Relaxed structures from a DFT study of Re on Pb's site in PbZrO3 (Pbam)

They can include metastable forms and reference structures, such as a clean host or a free molecule. Learned potentials proposed many of the starting structures, and made any amorphous part.

A periodic cell (O96Pb31ReZr32, charge +4, atomic moments summing to 0.9 μB), relaxed in r2SCAN:
160
Lattice="0 11.8259 -8.2202 0 -11.8259 -8.2202 -11.8314 0 -8.2202" pbc="T T T"
O -11.65 0.315 -22.004
O -11.521 2.923 -21.978
O -10.494 -1.83 -20.55
O -9.527 1.514 -20.55
Re -11.23 1.593 -20.551
O -11.649 0.316 -19.096
O -11.52 2.924 -19.125
O -5.769 0.149 -18.754
O -11.817 5.874 -18.788
O -11.813 -5.87 -18.731
Zr -7.493 1.481 -18.578
Zr -10.408 -7.375 -18.532
Zr -10.27 -1.456 -18.533
O -8.677 -0.184 -18.487
O -6.171 -2.756 -18.376
O -9.105 -3.096 -18.262
Zr -10.31 4.483 -18.347
O -8.721 3.093 -18.237
O -5.84 2.95 -18.118
Pb -7.235 -1.4 -16.563
Pb -4.778 1.488 -16.558
O -10.227 -7.051 -16.457
Pb -10.091 -4.344 -16.503
O -10.68 -1.168 -16.483
O -7.128 1.138 -16.471
O -7.733 7.058 -16.452
O -7.732 -4.768 -16.429
O -4.791 -1.234 -16.439
Pb -7.474 4.256 -16.396
O -10.227 4.774 -16.424
Pb -10.091 7.482 -16.378
O -10.681 10.658 -16.398
Pb -10.528 1.348 -16.14
O -5.813 2.907 -14.74
O -8.72 3.064 -14.677
O -8.72 -8.732 -14.642
O -9.124 -3.153 -14.612
O -3.18 -3.13 -14.62
O -2.757 3.111 -14.612
O -9.103 8.731 -14.619
Zr -10.311 -7.344 -14.535
O -6.14 -2.837 -14.491
O -0.269 -2.697 -14.523
O -11.671 2.858 -14.511
Zr -4.494 -7.37 -14.384
Zr -7.371 -4.412 -14.392
Zr -10.304 -1.488 -14.379
Zr -4.427 -1.511 -14.421
O -8.881 0.005 -14.388
Zr -1.668 1.433 -14.43
Zr -7.435 1.466 -14.387
Zr -4.487 4.441 -14.362
Zr -7.34 7.357 -14.396
Zr -7.493 -10.345 -14.303
O -2.931 -0.067 -14.328
O -11.721 0.112 -14.253
Zr -10.408 4.451 -14.349
O -5.894 5.94 -14.274
Zr -10.27 10.37 -14.347
O -5.999 -5.953 -14.153
O -11.82 -5.954 -14.093
O -11.814 5.955 -14.15
O -2.922 -5.933 -13.999
O -5.887 0.042 -14.009
O -8.862 5.911 -14.006
O -2.955 5.928 -13.986
O -8.955 -6.014 -13.865
Pb -4.69 -10.434 -12.331
O -6.959 -9.929 -12.33
O -4.386 -7.742 -12.33
Pb -1.781 -7.323 -12.331
Pb -7.318 -7.223 -12.332
Pb -10.088 -4.464 -12.33
Pb -4.139 -4.392 -12.329
O -7.621 -4.125 -12.33
O -1.665 -4.031 -12.33
O -4.566 -1.798 -12.33
O -10.536 -1.679 -12.33
Pb -1.202 -1.658 -12.33
Pb -7.04 -1.546 -12.331
Pb -4.777 1.382 -12.331
Pb -10.702 1.504 -12.331
O -1.515 1.699 -12.33
O -7.252 1.845 -12.331
O -10.133 4.042 -12.33
O -4.377 4.082 -12.33
Pb -7.683 4.447 -12.332
Pb -1.708 4.443 -12.331
Pb -10.059 7.356 -12.33
Pb -4.126 7.372 -12.329
O -7.56 7.758 -12.33
O -4.536 10.083 -12.331
Pb -7.053 10.176 -12.33
O -8.953 -6.014 -10.796
O -2.921 -5.934 -10.661
O -5.886 0.043 -10.651
O -8.861 5.91 -10.654
O -2.954 5.927 -10.675
O -5.998 -5.952 -10.507
O -11.72 0.114 -10.407
O -5.892 5.942 -10.388
Zr -1.54 -10.36 -10.279
Zr -4.494 -7.371 -10.277
Zr -7.371 -4.412 -10.269
Zr -1.422 -4.43 -10.265
Zr -10.304 -1.488 -10.281
O -2.929 -0.069 -10.333
O -8.88 0.004 -10.273
Zr -7.435 1.466 -10.275
Zr -4.487 4.441 -10.299
Zr -1.411 7.326 -10.288
Zr -7.34 7.356 -10.264
Zr -4.381 10.36 -10.262
O -6.14 -2.837 -10.17
Zr -4.427 -1.511 -10.241
Zr -1.668 1.432 -10.23
O -0.268 -2.698 -10.136
O -11.674 2.86 -10.149
O -0.239 9.049 -10.105
O -2.83 -8.764 -10.032
O -9.125 -3.154 -10.048
O -3.181 -3.132 -10.043
O -8.723 3.062 -9.982
O -2.76 3.109 -10.048
O -3.147 8.714 -10.022
O -5.816 2.909 -9.92
Pb -10.53 1.349 -8.522
Pb -1.786 -7.451 -8.294
O -1.106 1.318 -8.284
Pb -7.475 4.255 -8.265
Pb -4.176 7.446 -8.265
Pb -1.272 10.281 -8.326
O -1.108 -10.508 -8.156
O -4.107 -6.994 -8.223
O -1.732 -4.764 -8.215
Pb -4.176 -4.38 -8.176
O -4.791 -1.234 -8.222
O -7.128 1.139 -8.189
O -4.106 4.831 -8.218
O -1.732 7.062 -8.226
Pb -1.272 -1.544 -8.112
Pb -7.234 -1.402 -8.097
Pb -4.778 1.487 -8.103
Pb -1.786 4.375 -8.149
O -5.839 2.95 -6.542
O -3.145 -3.11 -6.421
O -2.827 3.064 -6.408
O -6.171 -2.756 -6.285
O -0.238 -2.778 -6.336
Zr -1.412 -4.5 -6.153
Zr -4.38 -1.466 -6.178
O -8.677 -0.183 -6.173
O -2.835 -0.103 -6.152
Zr -1.539 1.466 -6.162
Zr -1.422 7.396 -6.175
O -5.769 0.149 -5.908
O -1.649 -4.005 -4.11
Pb -1.217 -1.603 -4.11
O -1.324 1.686 -4.11
O -2.835 -0.104 -2.07

A periodic cell (O48Pb15ReZr16, charge +4, atomic moments summing to 1 μB), relaxed in r2SCAN with forces of up to 0.19 eV/Å left:
80
Lattice="-5.9157 0 8.2202 5.9157 0 8.2202 0 11.8259 0" pbc="T T T"
O -0.053 11.768 1.862
Zr -1.432 7.334 2.047
O -0.206 8.954 2.049
Zr 1.509 10.447 2.134
O -0.024 5.859 2.305
O 0.169 2.782 2.38
Pb 1.71 7.431 4.004
O 1.881 1.076 4.122
Pb -1.883 4.637 4.105
O -1.642 7.683 4.145
Pb -1.198 10.018 4.072
O -1.074 1.391 4.21
Re 0.672 2.259 4.157
O 1.509 3.969 4.164
O 1.223 10.182 4.192
O 2.905 5.871 5.734
O -2.979 5.892 5.798
O 0.203 2.686 5.979
O -0.065 5.854 6.14
Zr 4.239 1.425 6.155
Zr 4.458 7.348 6.193
Zr -1.432 7.398 6.235
Zr 1.604 10.194 6.233
Zr -4.395 10.348 6.169
O -2.913 11.781 6.161
Zr -1.729 1.542 6.282
Zr 1.495 4.551 6.285
O -3.2 8.671 6.272
O -0.294 9.125 6.263
O 2.986 11.684 6.346
O -2.86 3.081 6.419
O 3.103 3.109 6.386
O 2.718 8.632 6.454
Pb -4.844 1.402 8.024
O -1.141 1.23 8.159
O -4.214 4.736 8.235
O 4.118 7.058 8.241
O -4.586 10.177 8.25
Pb 4.767 10.316 8.223
O 1.053 10.636 8.188
O 4.618 1.642 8.278
Pb 4.175 4.119 8.286
Pb -1.77 4.486 8.271
O 1.751 4.719 8.287
O -1.835 7.1 8.273
Pb -4.261 7.709 8.264
Pb 1.749 7.394 8.378
Pb -1.38 10.375 8.39
Pb 1.269 1.312 8.559
O -2.793 3.112 10.057
O 2.744 8.724 10.106
O 0.141 2.807 10.209
O 3.112 3.03 10.214
Zr -4.428 4.52 10.221
O -3.241 8.661 10.223
O -0.285 9.045 10.183
O -2.786 11.638 10.162
O 2.875 11.821 10.245
Zr 4.326 1.336 10.267
Zr -1.615 1.468 10.309
Zr 1.383 4.426 10.338
Zr -1.475 7.379 10.323
Zr 1.458 10.317 10.283
O 0.069 0.111 10.386
O -0.109 5.848 10.463
O 2.907 5.911 10.706
O -2.998 5.86 10.76
Pb 1.077 1.582 12.27
Pb -1.21 10.171 12.347
O 1.221 10.191 12.345
O -1.273 1.603 12.362
O 1.58 4.077 12.37
Pb -1.637 4.478 12.398
O -1.709 7.779 12.366
Pb 1.761 7.409 12.454
O -0.102 5.859 14.103
Zr 1.343 4.462 14.403
O 0.133 2.827 14.519
O -0.241 8.983 14.487
O 0.011 0.032 14.609

A periodic cell (O48Pb15ReZr16, charge +1, atomic moments summing to 1.9 μB), relaxed in r2SCAN with forces of up to 0.14 eV/Å left:
80
Lattice="-5.9157 0 8.2202 5.9157 0 8.2202 0 11.8259 0" pbc="T T T"
O 0.012 2.955 1.732
O -0.256 9.062 1.915
Zr 1.405 4.42 2.093
O 0.101 6.012 2.133
Zr -1.423 7.37 2.075
Zr -1.479 1.459 2.167
O 0.008 0.013 2.253
Pb 1.807 7.448 3.947
Pb -1.175 10.313 4.005
O -1.756 1.772 4.145
O 1.68 4.328 4.087
Pb -1.818 4.385 4.134
O -1.643 7.763 4.11
O 1.287 9.95 4.118
O 0.079 0.137 5.683
Re 1.455 1.483 5.773
O -2.88 5.851 5.797
O 2.838 0.091 5.876
O 3.084 5.806 5.898
O 0.138 2.88 6.058
Zr 1.43 4.619 6.128
O 0.041 6.029 6.064
O -2.921 11.731 6.15
Zr -1.666 1.46 6.19
O 2.874 2.83 6.18
Zr -1.463 7.416 6.172
Zr 1.469 10.195 6.183
Zr -4.412 10.314 6.194
O -3.229 8.651 6.326
O -0.269 9.115 6.341
O 2.739 8.692 6.366
O -2.854 3.05 6.513
O 4.63 1.134 8.201
O -1.142 1.166 8.225
O 1.737 4.729 8.203
O -4.146 4.848 8.224
O 4.14 7.081 8.232
O -1.785 7.154 8.217
O -4.725 10.572 8.243
O 1.187 10.651 8.212
Pb -1.809 4.405 8.306
Pb -4.226 7.424 8.271
Pb 1.747 7.358 8.283
Pb -1.298 10.427 8.313
Pb 4.709 10.361 8.328
Pb -4.734 1.534 8.383
Pb 4.163 4.402 8.406
Pb 1.343 1.352 8.624
O -2.919 2.987 9.95
O 3.052 3.022 10.02
O 0.033 2.958 10.13
O 2.715 8.653 10.078
O -0.268 9.102 10.118
O -3.233 8.652 10.159
Zr -1.57 1.487 10.316
Zr 1.408 4.439 10.292
Zr -1.403 7.379 10.256
Zr 1.542 10.305 10.29
Zr -4.381 10.412 10.322
O -2.811 11.681 10.297
O 0.144 6.054 10.384
O 3.019 11.722 10.38
O -2.807 5.807 10.524
O 0.058 0.045 10.612
O 3.081 5.793 10.566
Pb 1.236 1.474 12.256
O -1.276 1.825 12.321
Pb -1.804 4.478 12.313
O -1.641 7.698 12.329
O 1.312 9.989 12.335
Pb -1.143 10.298 12.265
O 1.657 4.075 12.354
Pb 1.773 7.398 12.395
O 0.028 0.021 14.049
O 0.108 6.026 14.226
Zr -1.355 1.481 14.381
Zr 1.421 4.485 14.41
Zr -1.408 7.391 14.399
O -0.234 9.043 14.582
O 0.076 2.927 14.68

A periodic cell (O96Pb31ReZr32, charge +1, atomic moments summing to 1.9 μB), relaxed in r2SCAN:
160
Lattice="0 11.8259 -8.2202 0 -11.8259 -8.2202 -11.8314 0 -8.2202" pbc="T T T"
Zr -10.286 -1.409 -22.564
O -10.574 -1.89 -20.545
O -11.734 0.144 -19.003
O -5.916 -0.015 -18.853
O -8.965 0.079 -18.875
Re -10.329 1.468 -18.932
O -11.788 -5.863 -18.655
O -8.93 2.813 -18.586
O -11.659 2.861 -18.643
Zr -10.393 -7.359 -18.51
Zr -10.327 -1.624 -18.49
Zr -7.204 1.501 -18.483
Zr -10.381 4.604 -18.525
O -9.023 -3.062 -18.291
O -6.12 -2.813 -18.301
O -5.866 2.979 -18.2
Pb -10.67 -10.278 -16.48
Pb -7.11 -1.574 -16.464
O -4.745 -1.232 -16.459
O -10.601 -1.114 -16.453
O -7.327 1.144 -16.468
O -1.179 1.12 -16.479
O -10.064 4.583 -16.466
Pb -7.689 -7.452 -16.432
O -10.051 -7.055 -16.446
O -7.649 -4.695 -16.446
O -7.662 7.052 -16.431
Pb -10.062 7.526 -16.382
Pb -10.082 -4.533 -16.347
Pb -7.62 4.517 -16.303
Pb -4.396 1.543 -16.215
Pb -10.47 1.346 -16.099
O -2.882 2.962 -14.841
O -11.785 -8.905 -14.708
O -5.719 2.81 -14.666
O -8.704 -8.735 -14.608
O -3.15 -3.108 -14.584
O -6.14 -2.773 -14.602
O -0.185 -2.834 -14.581
O -9.08 8.723 -14.609
O -9.116 -3.172 -14.537
O -11.744 2.909 -14.478
O -8.628 3.142 -14.505
Zr -7.475 -10.367 -14.357
Zr -10.432 -7.42 -14.361
Zr -4.478 -7.37 -14.376
Zr -7.303 -4.461 -14.389
Zr -10.289 -1.498 -14.354
Zr -4.379 -1.473 -14.394
O -3.015 0.05 -14.445
Zr -7.424 1.448 -14.408
Zr -10.423 4.436 -14.398
Zr -4.454 4.449 -14.385
Zr -7.314 7.384 -14.377
O -11.704 -5.79 -14.327
Zr -1.448 1.476 -14.288
O -5.946 5.852 -14.325
O -8.772 11.738 -14.255
O -8.809 -5.93 -14.159
O -5.852 -5.876 -14.237
O -8.813 -0.08 -14.167
O -0.097 -0.093 -14.174
O -11.772 5.965 -14.227
O -2.862 5.811 -14.052
O -8.855 5.911 -14.096
O -2.877 -5.985 -14.012
O -11.805 0.001 -14.04
O -5.9 0.026 -14.047
Pb -10.029 -4.42 -12.491
O -7.102 -9.963 -12.36
O -10.159 -7.467 -12.361
Pb -7.731 -7.407 -12.42
Pb -1.759 -7.366 -12.361
Pb -1.145 -1.552 -12.433
Pb -7.726 4.351 -12.393
Pb -10.041 7.324 -12.424
Pb -7.056 10.313 -12.393
O -4.27 -7.772 -12.33
Pb -4.104 -4.389 -12.283
O -7.571 -4.135 -12.328
O -1.602 -4.056 -12.334
O -10.51 -1.887 -12.33
O -4.563 -1.802 -12.34
Pb -7.084 -1.441 -12.349
Pb -10.697 1.49 -12.29
Pb -4.723 1.479 -12.323
O -7.232 1.839 -12.326
O -1.761 1.786 -12.328
O -4.26 4.05 -12.337
O -10.167 4.128 -12.327
O -7.535 7.729 -12.348
O -4.59 9.992 -12.342
Pb -1.771 4.463 -12.235
Pb -4.088 7.429 -12.242
O -2.882 -5.955 -10.675
O -11.789 0.02 -10.664
O -2.909 5.869 -10.681
O -5.899 0.008 -10.637
O -8.85 5.912 -10.602
O -8.738 -6.038 -10.507
O -5.787 -5.791 -10.417
O -8.854 -0.022 -10.442
O -0.014 5.938 -10.4
O -5.831 5.973 -10.413
Zr -1.562 -10.37 -10.288
Zr -4.477 -7.356 -10.281
Zr -1.421 -4.457 -10.275
Zr -7.325 -4.437 -10.286
Zr -10.287 -1.482 -10.267
Zr -4.4 -1.483 -10.272
O -2.921 -0.054 -10.314
Zr -7.447 1.462 -10.28
Zr -1.625 1.463 -10.291
Zr -4.492 4.451 -10.274
Zr -7.334 7.356 -10.293
Zr -1.422 7.426 -10.259
Zr -4.383 10.354 -10.282
O -3.204 -3.16 -10.109
O -6.125 -2.793 -10.061
O -11.664 2.836 -10.076
O -3.22 8.645 -10.135
O -0.221 9.048 -10.086
O -2.851 -8.804 -9.958
O -9.06 -3.113 -10.003
O -0.235 -2.734 -10.036
O -5.725 2.837 -10.027
O -8.704 3.072 -10.023
O -2.759 3.105 -9.976
Pb -1.743 -7.477 -8.21
O -4.144 -6.976 -8.236
O -1.781 -4.717 -8.24
Pb -4.197 -4.417 -8.248
Pb -7.148 -1.493 -8.216
O -10.613 -1.201 -8.216
O -4.742 -1.183 -8.222
O -7.101 1.156 -8.209
O -1.084 1.207 -8.246
Pb -4.725 1.51 -8.2
Pb -1.762 4.392 -8.169
O -4.119 4.823 -8.219
O -1.804 7.065 -8.227
Pb -4.206 7.428 -8.226
Pb -1.241 -1.515 -8.135
Pb -1.2 10.425 -8.117
O -2.82 3.043 -6.45
O -3.131 -3.103 -6.405
O -6.13 -2.783 -6.366
O -0.184 -2.813 -6.435
O -5.71 2.822 -6.401
Zr -1.43 -4.454 -6.173
Zr -4.364 -1.49 -6.182
Zr -1.531 1.469 -6.184
Zr -1.423 7.381 -6.179
O -2.944 -0.017 -6.076
O -5.872 0.021 -5.828
Pb -4.696 1.488 -4.298
O -1.619 -4.095 -4.12
O -1.385 1.783 -4.119
Pb -1.157 -1.467 -4.049
O -2.894 -0.092 -2.191

A periodic cell (O48Pb15ReZr16, charge -3), relaxed in r2SCAN with forces of up to 0.21 eV/Å left:
80
Lattice="-5.9157 0 8.2202 5.9157 0 8.2202 0 11.8259 0" pbc="T T T"
O 0.039 2.913 1.72
O -0.23 9.022 1.83
O -0.042 5.905 2.05
Zr -1.456 1.453 2.143
Zr 1.392 4.425 2.095
Zr -1.446 7.377 2.07
O 0.008 11.823 2.326
Pb -1.191 10.417 4.031
O -1.746 1.772 4.1
O 1.629 4.362 4.079
O -1.65 7.771 4.104
O 1.287 9.926 4.101
Pb -1.795 4.317 4.195
Pb 1.768 7.393 4.295
O 0.025 0.059 5.708
O 3.005 11.749 5.678
O -2.929 5.878 5.817
O 2.968 5.933 5.849
Re 1.572 1.54 5.98
O -0.038 3.007 6.007
O 0.081 6.052 6.019
O 3.079 3.122 6.107
O -2.959 11.8 6.059
Zr 4.334 1.445 6.159
Zr -1.482 1.468 6.195
Zr 1.421 4.44 6.191
Zr -1.442 7.392 6.153
Zr -4.386 10.352 6.171
Zr 1.481 10.428 6.151
O 2.699 8.691 6.282
O -2.853 3.046 6.442
O -0.235 9.05 6.381
O -3.142 8.746 6.477
O 4.674 1.124 8.2
O -1.299 1.182 8.246
Pb -4.735 1.555 8.223
O -4.178 4.747 8.21
O 1.755 4.804 8.228
O -1.725 7.108 8.211
O 4.088 7.11 8.228
Pb 1.683 7.498 8.189
O 1.258 10.456 8.233
O -4.733 10.671 8.242
Pb -1.821 4.352 8.307
Pb -4.161 7.452 8.275
Pb -1.258 10.248 8.265
Pb 4.746 10.355 8.288
Pb 4.189 4.437 8.388
Pb 1.495 1.339 8.531
O -2.911 2.992 10.008
O 3.112 3.099 10.003
O -3.143 8.754 9.997
O -0.029 3.044 10.089
O 2.671 8.63 10.13
O -0.24 9.034 10.081
Zr -1.533 1.481 10.287
Zr 1.397 4.447 10.281
Zr -1.445 7.363 10.293
Zr -4.37 10.414 10.34
Zr 1.534 10.366 10.313
O -2.881 5.837 10.437
O 0.136 6.066 10.438
O -2.828 11.703 10.442
O 3.165 11.579 10.455
O 3.006 5.867 10.651
O -0.008 11.785 10.724
Pb 1.779 7.377 12.232
O -1.254 1.857 12.323
O 1.638 4.063 12.339
O -1.649 7.681 12.333
Pb -1.224 10.423 12.294
Pb 1.169 1.489 12.437
Pb -1.848 4.404 12.388
O 1.387 9.95 12.353
O -0.006 11.807 14.025
O -0.017 5.911 14.252
Zr 1.416 4.461 14.401
Zr -1.416 7.392 14.398
O 0.148 2.836 14.619
O -0.175 8.982 14.656

A periodic cell (O96Pb31ReZr32, charge -3), relaxed in r2SCAN:
160
Lattice="0 11.8259 -8.2202 0 -11.8259 -8.2202 -11.8314 0 -8.2202" pbc="T T T"
Zr -10.285 -1.41 -22.577
O -8.78 -0.074 -22.477
O -10.559 -1.904 -20.573
O -8.782 -0.085 -19.033
O -11.814 0.029 -18.993
O -5.908 -0.025 -18.912
Re -10.252 1.513 -18.753
O -11.823 -5.9 -18.688
O -8.715 3.094 -18.638
Zr -10.4 -7.35 -18.489
Zr -10.308 -1.405 -18.503
Zr -7.456 1.441 -18.488
Zr -10.383 4.396 -18.467
O -9.067 -3.079 -18.322
O -6.115 -2.819 -18.282
O -5.76 2.833 -18.229
Pb -10.648 -10.284 -16.47
Pb -7.699 -7.447 -16.437
O -10.069 -7.06 -16.449
O -7.658 -4.67 -16.45
Pb -10.072 -4.323 -16.424
Pb -7.13 -1.597 -16.429
O -10.58 -1.32 -16.417
O -4.769 -1.196 -16.448
O -7.158 1.102 -16.429
Pb -4.67 1.533 -16.387
O -10.041 4.674 -16.423
O -7.684 6.999 -16.425
Pb -10.079 7.471 -16.417
Pb -7.586 4.515 -16.277
Pb -10.274 1.33 -16.203
O -2.854 3.016 -14.789
O -11.767 -8.934 -14.71
O -5.747 2.815 -14.665
O -8.712 -8.748 -14.635
O -9.073 -3.112 -14.609
O -3.167 -3.131 -14.612
O -6.158 -2.757 -14.579
O -9.063 8.736 -14.638
O -8.594 3.177 -14.491
Zr -7.456 -10.358 -14.374
Zr -10.433 -7.428 -14.38
Zr -4.507 -7.389 -14.37
Zr -7.346 -4.465 -14.365
Zr -4.373 -1.469 -14.386
O -2.981 -0.001 -14.373
O -11.768 2.933 -14.431
Zr -10.433 4.443 -14.371
Zr -4.449 4.424 -14.369
Zr -7.334 7.392 -14.37
O -11.786 -5.874 -14.268
O -5.845 -5.846 -14.276
Zr -10.273 -1.484 -14.318
Zr -7.424 1.448 -14.347
Zr -1.485 1.466 -14.319
O -5.998 5.813 -14.328
O -11.793 5.956 -14.206
O -8.854 -5.893 -14.133
O -0.094 -0.098 -14.141
O -2.984 5.917 -14.074
O -2.918 -5.961 -13.996
O -8.672 -0.209 -14.032
O -5.863 0.037 -13.98
O -8.875 5.924 -14.047
O -7.124 -9.963 -12.364
O -10.185 -7.463 -12.375
Pb -10.08 -4.648 -12.369
Pb -1.131 -1.451 -12.377
Pb -7.119 -1.443 -12.397
O -1.792 1.777 -12.357
Pb -7.723 4.398 -12.402
Pb -4.755 -10.38 -12.323
O -4.304 -7.754 -12.328
Pb -7.747 -7.469 -12.297
Pb -1.798 -7.389 -12.333
Pb -4.089 -4.419 -12.33
O -7.55 -4.103 -12.322
O -1.638 -4.072 -12.34
O -10.505 -1.891 -12.302
O -4.507 -1.825 -12.334
Pb -4.583 1.415 -12.273
Pb -10.731 1.525 -12.282
O -7.271 1.843 -12.311
O -4.295 4.046 -12.331
O -10.152 4.101 -12.31
Pb -10.041 7.424 -12.332
Pb -4.071 7.368 -12.254
O -7.544 7.724 -12.342
O -4.536 9.963 -12.334
Pb -7.115 10.4 -12.334
Pb -1.692 4.296 -12.119
O -2.948 -5.923 -10.656
O -11.828 -0.009 -10.653
O -2.945 5.887 -10.652
O -8.895 -5.877 -10.592
O -5.907 -0.007 -10.63
O -8.855 5.904 -10.592
O -0.014 2.967 -10.53
O -5.927 -5.915 -10.404
O -8.873 -0.007 -10.427
O -2.978 0.008 -10.41
O -0.01 5.906 -10.42
O -5.864 5.955 -10.402
Zr -1.568 -10.388 -10.274
Zr -4.517 -7.383 -10.268
Zr -7.347 -4.437 -10.287
Zr -1.417 -4.44 -10.277
Zr -10.295 -1.486 -10.275
Zr -4.374 -1.47 -10.276
Zr -1.457 1.441 -10.263
Zr -7.441 1.458 -10.279
Zr -4.499 4.437 -10.279
Zr -7.348 7.373 -10.29
Zr -1.395 7.372 -10.253
Zr -4.394 10.327 -10.282
O -0.209 -2.79 -10.061
O -11.637 2.812 -10.081
O -3.183 8.67 -10.069
O -2.801 -8.763 -10.002
O -3.146 -3.109 -10.031
O -6.064 -2.857 -9.984
O -5.731 2.824 -10.007
O -8.698 3.065 -9.983
O -2.764 3.123 -10.041
O -0.166 8.98 -9.995
O -9.008 -3.049 -9.927
O -1.167 -10.699 -8.253
Pb -1.763 -7.495 -8.214
O -4.167 -7.031 -8.235
O -1.74 -4.73 -8.23
Pb -4.17 -4.393 -8.215
Pb -1.202 -1.608 -8.151
Pb -7.126 -1.516 -8.234
O -10.637 -1.131 -8.216
O -4.716 -1.124 -8.213
O -7.087 1.124 -8.211
O -1.291 1.221 -8.215
Pb -4.685 1.51 -8.211
Pb -1.777 4.33 -8.188
O -4.119 4.79 -8.217
O -1.803 7.017 -8.216
Pb -4.188 7.396 -8.225
Pb -1.185 10.375 -8.143
O -3.102 -3.065 -6.453
O -5.761 2.854 -6.458
O -6.071 -2.848 -6.437
O -0.2 -2.833 -6.366
O -2.832 3.054 -6.41
O -0.163 8.963 -6.435
Zr -1.429 -4.493 -6.151
Zr -4.366 -1.477 -6.155
Zr -1.522 1.465 -6.184
Zr -1.416 7.377 -6.173
O -2.934 -0.031 -5.987
O -5.882 0.011 -5.788
O -0.03 -0.053 -5.746
O -1.649 -4.099 -4.1
Pb -1.178 -1.468 -4.12
O -1.371 1.798 -4.089
O -2.958 -0.042 -2.179

A periodic cell (O48Pb15ReZr16, charge -2, atomic moments summing to 1 μB), relaxed in r2SCAN with forces of up to 0.17 eV/Å left:
80
Lattice="-5.9157 0 8.2202 5.9157 0 8.2202 0 11.8259 0" pbc="T T T"
O 0.031 2.932 1.694
O -0.248 9.03 1.851
Zr 1.396 4.414 2.077
O 0.027 5.958 2.11
Zr -1.444 7.365 2.064
Zr -1.444 1.451 2.156
O -0.004 11.809 2.309
Pb -1.164 10.375 4.028
O -1.693 1.782 4.124
O 1.627 4.311 4.069
Pb 1.811 7.368 4.095
O -1.65 7.782 4.105
O 1.272 9.913 4.097
Pb -1.817 4.372 4.15
O 0.071 0.057 5.753
O -2.914 5.868 5.782
O 2.984 5.937 5.804
O 2.962 11.714 5.823
Re 1.617 1.524 5.946
O 0.058 6.054 6.022
O 0.062 2.967 6.131
Zr 1.414 4.516 6.145
Zr 1.465 10.32 6.143
O -2.911 11.771 6.099
Zr -1.482 1.46 6.18
Zr 4.302 1.457 6.155
O 3.05 3.141 6.174
Zr -1.453 7.407 6.164
Zr -4.388 10.359 6.185
O -3.207 8.687 6.389
O 2.715 8.692 6.354
O -0.262 9.064 6.403
O -2.842 3.032 6.483
O 4.653 1.135 8.206
Pb -4.767 1.549 8.19
O -4.155 4.812 8.211
O 1.748 4.782 8.214
O -1.774 7.104 8.213
O 4.112 7.072 8.222
Pb 1.717 7.425 8.206
O -4.73 10.623 8.24
O 1.213 10.621 8.234
O -1.208 1.155 8.253
Pb -1.798 4.339 8.275
Pb 4.163 4.358 8.332
Pb -4.189 7.44 8.27
Pb -1.254 10.361 8.274
Pb 4.714 10.356 8.293
Pb 1.432 1.324 8.617
O -2.901 3.007 9.972
O 3.092 3.066 9.999
O -0.012 3.018 10.1
O -3.186 8.705 10.066
O 2.705 8.659 10.072
O -0.231 9.052 10.067
Zr -1.565 1.479 10.294
Zr 1.396 4.449 10.282
Zr -1.423 7.38 10.269
Zr 1.535 10.321 10.314
Zr -4.374 10.405 10.32
O 0.118 6.047 10.418
O -2.836 11.699 10.392
O 3.096 11.652 10.41
O -2.878 5.856 10.528
O 3.016 5.854 10.655
O -0.001 11.807 10.705
O -1.277 1.839 12.323
O 1.645 4.064 12.342
Pb 1.789 7.371 12.345
O -1.634 7.725 12.322
O 1.36 9.971 12.35
Pb -1.183 10.384 12.32
Pb 1.142 1.461 12.392
Pb -1.837 4.429 12.36
O 0.02 0.015 14.04
O 0.032 5.955 14.226
Zr 1.419 4.453 14.402
Zr -1.422 7.4 14.39
O 0.112 2.883 14.65
O -0.214 9.025 14.609
